Computed values

| crystal | space group | system | method | result | experimental value |
|---|---|---|---|---|---|
| Ni5Si2B | I4/mcm | - | r²SCAN | net moment 0.00 μB per atom | - |
| monoclinic F2 O11 Se6 | C2, no. 5 | - | r²SCAN+D4 | volume 14.5 Å³ per atom | - |
| triclinic barium germanate | P-1, no. 2 | - | r²SCAN | net moment 0.00 μB per atom | - |
| LiTl2IrO6 | P21/c | (010) surface | r²SCAN | work function 6.12 eV | - |
| NiAs-type VP | P63/mmc | - | HSE | calculated band gap 0.00 eV | - |
| tetragonal Mo2 N1 Ta1 | I4/mmm, no. 139 | nonmagnetic calculation | r²SCAN | density 11.89 g/cm³; states at Fermi level 0.64 per eV per atom | - |
| trigonal Al1 Co2 Cu3 O6 | P-3m1, no. 164 | - | Meep, on r²SCAN+U with the gap of HSE06 | wire-grid extinction ratio at 248 nm 65.2 dB; wire-grid transmittance at 248 nm 41 % | - |
| orthorhombic K1 P2 Pd1 Rb1 | Cmc2₁, no. 36 | - | r²SCAN+rVV10 | volume 23.6 Å³ per atom | - |
| tetragonal As1 Pd5 Sc1 | P4/mmm, no. 123 | (113) surface | r²SCAN | work function 4.68 eV | - |
| orthorhombic aluminum nitride | Pmn2₁, no. 31 | - | HSE | calculated least direct gap 5.38 eV | AlN (F-43m): smallest direct gap = 5.93 eV (film, spectroscopic ellipsometry) |
| Bi3Sb4 | R-3m | - | r²SCAN+D4 | volume 31.1 Å³ per atom | - |
| trigonal N1 O1 Re3 | P-3m1, no. 164 | - | r²SCAN | density 16.50 g/cm³; energy above competing phases 55 meV/atom; cohesive energy 6.56 eV/atom; states at Fermi level 0.31 per eV per atom | - |